{"formula": "CdZn₄S₂Te₃", "sg": "R3m, #160", "case": "+0.8% biaxial strain in the (10-10) plane", "xc": "DFT (PBEsol)", "remark": "without LO-TO splitting", "top zone-centre optical mode [cm^-1]": 315}
{"formula": "TaNbSi₂As₂", "sg": "P4mm, #99", "xc": "PET-OMat-S (machine-learned potential)", "remark": "without LO-TO splitting", "top zone-centre optical mode [cm^-1]": 396}
{"formula": "Li₂MgZnH₆", "sg": "R3, #146", "case": "at 6 GPa", "xc": "DFT (PBEsol)", "remark": "without LO-TO splitting", "top zone-centre optical mode [cm^-1]": 1532}
{"formula": "TiRhCuSi₂", "sg": "I4̄m2, #119", "xc": "DFT (PBEsol)", "remark": "without LO-TO splitting", "top zone-centre optical mode [cm^-1]": 571}
{"formula": "CsScS₂O₈", "sg": "P3̄m1, #164", "xc": "DFT-LDA", "remark": "without LO-TO splitting", "top zone-centre optical mode [cm^-1]": 1291}
{"formula": "TlSbF₄", "sg": "C2, #5", "xc": "HISS", "remark": "without LO-TO splitting", "top zone-centre optical mode [cm^-1]": 549}
{"formula": "ZrS₂", "sg": "R3̄m, #166", "xc": "rev-vdW-DF2", "remark": "without LO-TO splitting", "top zone-centre optical mode [cm^-1]": 315, "measured": "ZrS2 (P-3m1): highest zone-centre phonon 335 cm⁻¹ (Raman at room temperature)"}
{"formula": "HfTi2", "sg": "P6/mmm", "case": "on the lattice of HfZr2", "xc": "hybrid DFT (HSE06)", "remark": "without LO-TO splitting", "top zone-centre optical mode [cm^-1]": 154}
{"formula": "RuGa2", "sg": "Fddd", "case": "at 4.5 GPa", "xc": "rev-vdW-DF2", "remark": "without LO-TO splitting", "top zone-centre optical mode [cm^-1]": 301}
{"formula": "ZrTa", "sg": "P4/nmm, #129", "xc": "DFT (PBEsol)", "remark": "without LO-TO splitting", "top zone-centre optical mode [cm^-1]": 184}
{"formula": "Ga₆NP₄As", "sg": "P3m1, #156", "xc": "PET-OMAD-S (machine-learned potential)", "remark": "without LO-TO splitting", "top zone-centre optical mode [cm^-1]": 566}
{"formula": "Y₂FeZnC", "sg": "P4/mmm, #123", "case": "+2.4% uniaxial strain along [110]", "xc": "PET-OMat-S (machine-learned potential)", "remark": "without LO-TO splitting", "top zone-centre optical mode [cm^-1]": 724}